DFT results

According to rev-vdW-DF2, SnAs₂S [Pmn2₁, no. 31] has a theoretical band gap of 0.18 eV.
At the r²SCAN level, CaBe5 [P6/mmm] shows a theoretical band gap of 0.00 eV.
At the r²SCAN level, HoAg₂BiTe₄ [Pm, no. 6] (remark: 4f levels left out) shows a theoretical band gap of 1.06 eV.
According to DD-r2SCANH with spin-orbit coupling, Pb2(BO3)I [P321] has a theoretical band gap of 4.22 eV.
According to HSE, rhombohedral CsGeBr₃ has a theoretical band gap of 1.31 eV.
At the DD-r2SCANH with spin-orbit coupling level, Mg₂Ga₂O₅ [P2₁, no. 4] shows a theoretical band gap of 6.62 eV.
At the HSE level, Ra2MgCl6 [Fm-3m] shows a theoretical band gap of 5.99 eV.
At the HSE level, YBr₃ [P6₃/mmc, no. 194] shows a theoretical band gap of 3.69 eV.
At the HSE level, Sn₂OS [P4/nmm, no. 129] shows a theoretical band gap of 1.52 eV.
At the HSE level, kiddcreekite (Cu₆SnWS₈) shows a theoretical band gap of 1.60 eV.
According to HSE, CuInSi₂As₄ [I4̄, no. 82] has a theoretical band gap of 1.33 eV.
According to HSE, Mg₇H₁₂F₂ [C2/m, no. 12] has a theoretical band gap of 5.05 eV.
According to r2SCAN+rVV10, KSrCeSbO₆ [F4̄3m, no. 216] has a theoretical band gap of 2.40 eV.
According to HSE, BiTaO4 [C2/c] has a theoretical band gap of 4.16 eV. In the lab, BiTaO4 (P-1) shows a band gap of 2.77 eV (powder, UV-visible diffuse reflectance).
At the r²SCAN level, PdBe₂B [P3̄m1, no. 164] shows a theoretical band gap of 0.00 eV.
At the rev-vdW-DF2 level, Zr5Te2 [I4/mmm] shows a theoretical band gap of 0.00 eV.
At the HSE level, KTl2F3 [I4/mmm] shows a theoretical band gap of 3.65 eV.
According to HSE, KLi₃Se₂ [C2/m, no. 12] has a theoretical band gap of 3.52 eV.
At the G0W0 with spin-orbit coupling level, defect chalcopyrite CdAl₂Te₄ [I4̄, no. 82] shows a theoretical band gap of 2.75 eV.
According to r²SCAN, MgPtIn [F4̄3m, no. 216] has a theoretical band gap of 0.00 eV.
According to DD-r2SCANH with spin-orbit coupling, Ba₃Sr₂CaO₆ [Pmm2, no. 25] has a theoretical band gap of 4.46 eV.
According to HSE, KTl(CN)₄ [Cmmm, no. 65] has a theoretical band gap of 5.63 eV.
At the HSE level, Li₂MoO₄ [C2/c, no. 15] shows a theoretical band gap of 4.55 eV.
At the HSE level, Rb₂TeS₂ [Imm2, no. 44] shows a theoretical band gap of 1.73 eV.